DFT results

Crystal	Symmetry	System	Theory	Remark	Result	measured
Ta2NbC3	C2/m	-	rSCAN	-	DOS within ~0.4 eV of E_F 0.322 states/eV per atom	-
Ge2Sb4SeTe7	Cm, no. 8	-	rVV10	-	average volume per atom 32 Å³/atom	-
MoW2N3	P-6m2, no. 187	neutral tungsten-site vacancy (V_W), supercell size: 24 atoms	GGA-PBEsol	-	DOS within ~0.4 eV of E_F 0.442 states/eV per atom	-
TiZrHf2O8	Pm, no. 6	neutral hafnium-site vacancy (V_Hf) (site 1 of 2), 24-atom supercell, referenced to the pure elements	SevenNet-l3i5+D3(BJ) (machine-learned potential)	-	E_f 16.3 eV	-
Au2AgSn	Fm-3m	-	r²SCAN	-	lattice parameter a 6.760 angstrom; density 13.34 g/cm³; average nearest-neighbor distance 2.927 angstrom; average nearest-neighbor distance around Au (CN = 8) 2.927 angstrom	-
(110) PtBa2H6 surface	Cmce, no. 64	5.4 Å thick film	GGA-PBE	doubtful: it includes the strain energy of another functional's geometry	surface formation energy 0.5 J m⁻²	-
(001) Al2Si2O7 surface	C2/c, no. 15	8.8 Å thick film	HSE06@PBE	-	calculated minimum direct band gap 6.642 eV	-
AlCu2ScO4	P-3m1, no. 164	neutral scandium-site vacancy (V_Sc), 32-atom supercell, referenced to the pure elements	DFT-LDA	doubtful: it includes the strain energy of another functional's geometry	E_f 11.5 eV	-
In3Sc3YN7	R3m, no. 160	oxygen dopant on a nitrogen site (O_N) (site 7 of 7), with 14.3% oxygen	GGA-PBEsol	-	calculated width of the largest electronic gap close to E_F 0.256 eV; calculated highest occupied to lowest unoccupied eigenvalue gap 0.000 eV	-
(11-20) AlScLa2O6 surface	R-3, no. 148	5.6 Å thick film	r²SCAN	doubtful: it includes the strain energy of another functional's geometry	surface formation energy 1.2 J m⁻²	-
RhIr3	C2/m, no. 12	-	GGA-PBEsol	-	DOS within ~0.2 eV of E_F 0.963 states/eV per atom; ⟨v_F⟩ 5.692 10⁵ m/s	-
aluminum	Fm-3m, no. 225	substitutional gallium atom (Ga_Al), substituted fraction x = 1/27	PBE+D4	doubtful: it includes the strain energy of another functional's geometry	energy of substitution 0.1 eV	-
(11-20) delafossite silver indium oxide surface	-	9.8 Å thick film	GGA-PBEsol	-	electron affinity (EA) 4.7 eV	-
TaHf2C3	I4/mmm, no. 139	-	GGA-PBE	-	DOS within ~0.4 eV of E_F 0.217 states/eV per atom	-
germanium monosulfide	-	arsenic dopant on a sulfur site (As_S) in a sheet, substituted fraction x = 1/16	GGA-PBEsol	doubtful	net magnetic moment of the simulation cell (spin only) 0.490 μB; maximum atom-resolved spin moment 0.056 μB	-
ZrPtSe2Te2	Pm	sheet, 1 layer	GGA-PBE	doubtful: it includes the strain energy of another functional's geometry	heat of formation -0.7 eV atom⁻¹	-
(100) Pd4Co3 surface	C2/m, no. 12	5.2 Å thick film	DFT-LDA	-	calculated band gap E_g 0.0 eV	-
(100) lithium thiophosphate surface	I-42m, no. 121	8.4 Å thick film	GGA-PBE	-	ionization potential 5.7 eV	-
Sn3HfO8	C2/m, no. 12	sulfur dopant on an oxygen site (S_O) (site 3 of 3), substituted fraction x = 1/16	HSE06@PBE	-	calculated width of the largest electronic gap close to E_F 3.568 eV; calculated highest occupied to lowest unoccupied eigenvalue gap 3.568 eV	-
Ni4CdZnO8	F-43m, no. 216	-	GGA-PBEsol	-	heat of formation -0.9 eV atom⁻¹	-
lutetium fluoride	P-3m1, no. 164	barium dopant on a lutetium site (Ba_Lu), substituted fraction x = 1/9	GGA-PBE	doubtful	lattice constant c 4.352 angstrom; lattice volume change on a per-atom basis 6.277 %	-
Ti2CN	P4/mmm, no. 123	-	PET-OMAD-S (machine-learned potential)	-	modulus of rigidity (Hill average) 176.7 GPa; modulus of elasticity (Hill average) 432.0 GPa; mixing enthalpy with respect to Fm-3m TiN and Fm-3m TiC -48.02 meV atom⁻¹; ν_VRH 0.222; longitudinal wave velocity of the polycrystalline aggregate 9.669 km s⁻¹; transverse sound velocity v_t of the polycrystalline aggregate 5.778 km s⁻¹	Ti2CN (alloy, Fm-3m): Young's modulus 430 GPa (sound velocity), Poisson's ratio 0.17 (sound velocity)
Al3Th	P63/mmc, no. 194	-	r2SCAN+SOC	-	average volume per atom 21 Å³/atom	-
hexagonal lanthanum chloride	P63/m, no. 176	-	PET-OMat-S (machine-learned potential)	-	average volume per atom 27 Å³/atom	-